Compound  Space group  Case  measured  Functional  Remark  Result
gallium(III) arsenide  -  -3% equibiaxial strain in (001)  -  DFT-r2SCAN  -  energy relative to the unstrained cell 16.94 meV/atom; mean in-plane stress, positive in tension -4.194 GPa
CuSb4  Ccce  -  -  MACE-MPA-0 (machine-learned potential)  without LO-TO splitting  top optical phonon 125 cm-1
hexagonal-diamond Ge  P63/mmc  +2.4% shear strain between [11-20] and [0001]  -  Tersoff (force field)  -  lowest optical phonon at the zone centre (negative if imaginary) 109.9 cm⁻¹
Ti2CdPb  Imma  -  -  PET-OMAD-S (machine-learned potential)  -  volume 18.9 Å³/atom
Ag4ClI3  P3m1  -  -  PET-MAD-S 1.6+D3(BJ) (machine-learned potential)  -  elastic constant C44 5.11 GPa
NiZnSn4  I4/mcm  -  -  DFT-PBE  -  lattice constant a 6.633 Å; lattice constant c 12.02 Å
rock-salt LaAs  Fm-3m  -  volume = 28.72 Å³/atom (diffraction)  DFT-r2SCAN  -  volume 29.8 Å³/atom
TiHfCN  R3m  under uniaxial strain of +1% in the [11-20] direction  -  DFT (LDA)  -  density of states within about 0.2 eV of the Fermi level 0.315 states/eV per atom; mean Fermi velocity 6.369 10⁵ m/s
zinc tin trioxide  R32  -  -  r2SCAN+rVV10  doubtful: it includes the strain energy of another functional's geometry  energy of formation -1.85 eV/atom
SnGe3  P-4m2  +1% equibiaxial strain in (110)  -  GFN1-xTB (tight binding)  -  volume 26.3 Å³/atom
MgCdSSe  P3m1  -2.4% (10-10) biaxial strain, out-of-plane dimension fixed  -  HSE06@PBE  -  calculated band gap 2.31 eV
HfPtSe4  P2/m  +1.6% (100) biaxial strain, out-of-plane dimension fixed  -  MACE-MPA-0+D3(BJ) (machine-learned potential)  -  energy relative to the unstrained cell 4.474 meV/atom; mean in-plane stress, positive in tension 1.906 GPa
Pb3F5Br  Cmc21  under an applied pressure of 4.5 GPa  -  DFT-PBEsol  -  volume 17.3 Å³/atom
hcp metallic rhodium  P63/mmc  under an applied pressure of 4.5 GPa  Rh (Fm-3m) at ambient pressure: density = 12.44 g/cm³ (at STP)  DFT-r2SCAN  -  lattice constant a 2.693 Å; lattice constant c 4.335 Å; density 12.55 g/cm³; mean distance to the nearest neighbour 2.667 Å
tin monocarbide  F-43m  same cell size and shape as TiC  -  PET-OMat-S (machine-learned potential)  -  bulk modulus 296 GPa
C  R-3m  -2% biaxial strain in the (0001) plane  unstrained C (Fd-3m): volume = 5.67 Å³/atom (283 K, diffraction)  GFN1-xTB (tight binding)  -  volume 8.3 Å³/atom
Ga5AlP6  P3m1  under uniaxial strain of +1% in the [1-100] direction  -  DFT-PBE  -  mean electron mass 0.17 m_e
Ga2S2Te  I41md  at 1 GPa  -  PET-OMat-S+D3(BJ) (machine-learned potential)  -  volume 24.2 Å³/atom
scandium orthoaluminate  R32  -  ScAlO3 (Pnma): volume = 9.30 Å³/atom (diffraction)  PET-OMAD-S (machine-learned potential)  -  volume 10.0 Å³/atom
Au3Ag3Sn2  Pm  -  -  vdW-DF-C09  doubtful: it includes the strain energy of another functional's geometry  energy of formation 0.06 eV/atom
In2Al4N5P  P3m1  +1% equibiaxial strain in (0001)  -  DFT-PBEsol  -  volume 13.6 Å³/atom
strontium titanium oxide  P4mm  +1.6% equibiaxial strain in (001)  -  revPBE  -  hole mass (harmonic mean over directions) 1.261 m_e; energy relative to the unstrained cell 4.927 meV/atom; mean in-plane stress, positive in tension 4.047 GPa
Cs4Sn3S3  Fmm2  -  -  PET-OMat-S (machine-learned potential)  -  volume 43.0 Å³/atom
KCu2AuO2  Imm2  -  -  DFT-PBE  -  volume 19.7 Å³/atom